Simulation summary

r2SCAN+rVV10 gives GaIn3N2Sb2 (Pm) a density of electronic states g(E) within roughly 0.2 eV on either side of the Fermi level of 0.264 states/eV per atom.
r2SCAN+rVV10 predicts that Mn₂TaSc₂ (Cmmm) (remark: doubtful) has a mean atomic volume of 18 Å3/atom.
PET-OMat-S (machine-learned potential) gives HfPtCuIn (P42/mmc) a mean atomic volume of 18 Å3/atom.
MACE-MPA-0 (machine-learned potential) predicts that BaCdTiSe4 (P21/m) (-1% biaxial strain in the (100) plane) (remark: doubtful: it relaxed to a cell whose proportions differ from the given one's by over 8%) has a mean atomic volume of 32 Å3/atom.
PBEsol gives ZnCd₂SSe₂ (Cmc2₁) a harmonic mean of the directional hole effective masses of 0.234 m0.
rVV10 predicts that VSn2S4Se2 (Cm) (spins alternating (001) planes) has a magnetization M of 0.0 μ_B/atom.
r²SCAN gives In₂Au₃PdCa₂ (P3m1) a density of electronic states g(E) within roughly 0.2 eV on either side of the Fermi level of 0.454 states/eV per atom, a G_VRH of 28.33 GPa, a Young's modulus E in the Hill approximation of 75.82 GPa, an elastic stiffness coefficient c11 of 127.7 GPa, an elastic stiffness coefficient c12 of 75.44 GPa and an elastic stiffness coefficient c13 of 50.41 GPa.
AM05 predicts that CdPdSr₂ (P4/mmm) has a mean atomic volume of 28 Å3/atom.
r²SCAN gives Pt₅CrP (P4/mmm) (ferromagnetic (110) sheets with alternating magnetization) a mean atomic volume of 15 Å3/atom.
r²SCAN gives MoHf₂Si₂ (C2/m) a theoretical energy gap of 0.0 eV.
PBEsol predicts that rosiaite (lead metaantimonate) (P = 7.5 GPa) has a length of lattice vector a of 5.288 angstrom, a unit cell dimension c of 5.084 angstrom, a density of 7.373 g/cm^3 and a mean distance to the closest neighbouring atom of 2.045 angstrom. Measurements on PbSb2O6 (P-31m) at ambient pressure find a = 5.295, c = 5.372 Å (diffraction).
HSE12 gives Co₂BaCl₆ (P-31m) a maximum local spin moment of 2.703 Bohr magnetons.
r²SCAN gives Al₇CoTa₂Ti₂ (Imm2) a theoretical energy gap of 0.0 eV.
HISS gives PdBa₄ (Pm-3m) a Poisson's ratio (Hill) of 0.262, a polycrystalline longitudinal sound velocity of 2.486 km/s, a transverse elastic wave velocity in the polycrystal of 1.413 km/s and a Debye temperature from elastic constants of 122.9 K.
PBEsol predicts that SrPdIn (P-62m) has a mean atomic volume of 24 Å3/atom.
r2SCAN+rVV10 predicts that PdPt₃Ge₄ (Pm) (in the Pt₃NiGe₄ lattice) has a density of electronic states g(E) within roughly 0.2 eV on either side of the Fermi level of 0.232 states/eV per atom.
r²SCAN gives GaRu₈ (I4/mmm) a formation energy of 0.0 eV/atom.
rev-vdW-DF2 predicts that PtSi₂ (Pnnm) has a bulk modulus of 150 GPa.
r2SCAN+rVV10 gives PbSnS2 (Amm2) (+1% biaxial strain in the (001) plane) a longest center-to-vertex distance in the S coordination polyhedron of 2.949 angstrom and an out-of-plane strain normal to (001) of -0.441 %.
MS-B86bl predicts that NiMn₂Cr (Fm-3m) (remark: doubtful) has a density of electronic states g(E) within roughly 0.2 eV on either side of the Fermi level of 0.684 states/eV per atom, an avg. Fermi velocity vF of 3.262 10⁵ m/s, a spin polarization P close to the Fermi level of -4.87 % and a maximum local spin moment of 3.621 Bohr magnetons.
AM05 predicts that GaAlLi₂Se₂Te₂ (P1) has an average electron effective mass of 0.19 m0.
PET-OMAD-S (machine-learned potential) gives NbCoSr₂O₆ (Fm-3m) a G_VRH of 104.1 GPa, a Young's modulus E in the Hill approximation of 261.9 GPa, an elastic stiffness coefficient c11 of 338.2 GPa, an elastic stiffness coefficient c12 of 101.6 GPa, an elastic stiffness coefficient c44 of 95.57 GPa and a Poisson's ratio (Hill) of 0.258.
SG4 predicts that W₂Ta₃CN₄ (P3m1) has a mean atomic volume of 10 Å3/atom.
PET-OMat-S (machine-learned potential) predicts that CdPd₅ (C2/m) has a G_VRH of 41.35 GPa, a Young's modulus E in the Hill approximation of 113.1 GPa, a Poisson's ratio (Hill) of 0.367, a polycrystalline longitudinal sound velocity of 4.207 km/s, a transverse elastic wave velocity in the polycrystal of 1.927 km/s and a Debye temperature from elastic constants of 256.5 K.